Crystal & Symmetry & System & Theory & Remark & Calculated band gap [eV] & lab value \\
\hline
ordered Sc0.4In0.4Al0.2N & #160 & - & DD-r²SCANH & - & 2.14 & - \\
Pb9Sb8S21 & C2/c & +1.12% shear strain between [100] and [010] & HSE06 & - & 2.23 & unstrained Pb9Sb8S21 (semseyite, C2/c): band gap = 1.5 eV \\
Sr3HfZrO7 & I4mm & on the lattice of Sr3HfTiO7 & revTPSS & - & 3.56 & - \\
ordered PbSr0.5Ca0.5Te2 & #10 & - & GW (G0W0@HSE06) & - & 2.34 & - \\
Ag6Si2O7 (silver pyrosilicate) & #13 & uniaxially strained by +1.5% along [010] & AM05 & - & 0.26 & - \\
CH3SiNO & #62 & under biaxial strain of -2% in the (001) plane & HSE06+D3 & - & 7.14 & - \\
orthorhombic calcium zirconate & - & under biaxial strain of +2.4% in the (010) plane & DD-r²SCANH & - & 6.29 & - \\
Mg2Cu4SiGeS6Se2 & Cm & at 10 GPa & DSH & - & 2.97 & - \\
CH4N2S (thiourea) & #14 & at 8 GPa & HISS & - & 5.22 & - \\
ordered CdSe0.5Te0.5 & #156 & - & HISS & - & 1.41 & - \\
MgGeO3 & P4mm & - & LDA & - & 1.44 & MgGeO3 (Pbca): optical gap = 5.68 eV (polycrystal, 295 K, diffuse reflectance) \\
SrSnO3 (strontium stannate) & #74 & uniaxially strained by +1.2% along [010] & evGW0@r²SCAN & - & 3.91 & unstrained SrSnO3 (Pnma): band gap = 4.16 eV \\
GeCl4 (germanium tetrachloride) & #15 & - & rev-vdW-DF2 & - & 3.70 & - \\
BaZnSb2 & #129 & under biaxial strain of +0.8% in the (001) plane & PBEsol & - & 0.00 & - \\
Cu2MnCl4 & #82 & - & sX-LDA & - & 3.62 & - \\
Zr2Ti2BiSb & #107 & - & HSE06 & - & 0.00 & - \\
ordered K0.5Rb0.5CuC2 & #123 & - & M08-HX & - & 5.00 & - \\
RbCaH3 & Pm-3m & +1.6% biaxial strain in the (001) plane & LDA & - & 2.92 & - \\
SrS3 (strontium trisulfide) & #41 & +2.4% biaxial (001) strain at constant perpendicular cell length & HSE06 & - & 2.23 & - \\
gamma-CsPbI3 & Pnma & +1.5% biaxial strain in the (001) plane, other dimensions held & r²SCAN & - & 2.86 & - \\
Fe3Pd & Pmmn & - & HSE06 & - & 0.00 & - \\
CO2 & P42/mnm & started as P42/mnm & GW (G0W0@HSE06) & - & 10.99 & - \\
Mg2Al2Se5 & #164 & applied [1-100]–[0001] shear of +4.5% & TM & - & 1.63 & - \\
RbScS2 & P63/mmc & on the lattice of CsScS2 & DD-PBE0 & - & 3.19 & - \\
TiMnAu6 & #12 & - & HSE06 & - & 0.00 & - \\
TiTcNiAl & #216 & lattice parameters set to TiTcPtAl values & sX-LDA & doubtful & 0.00 & - \\
C14H12N2S4 & #2 & at 8 GPa & HISS & - & 1.45 & - \\
TaPCl & #8 & - & rev-vdW-DF2 & - & 0.00 & - \\
NaBaVF6 & P312 & +1% biaxial strain in the (0001) plane, other dimensions held & HSE06 & - & 3.73 & - \\
K2Pd2CoS4 & Fmmm & spins alternating (100) planes & OFR2 & - & 0.53 & - \\
InTi3Bi5 & #191 & - & rMS-RPBEl & - & 0.00 & - \\
Sr2HfSe4 & P21/m & - & HSE06 & - & 2.96 & - \\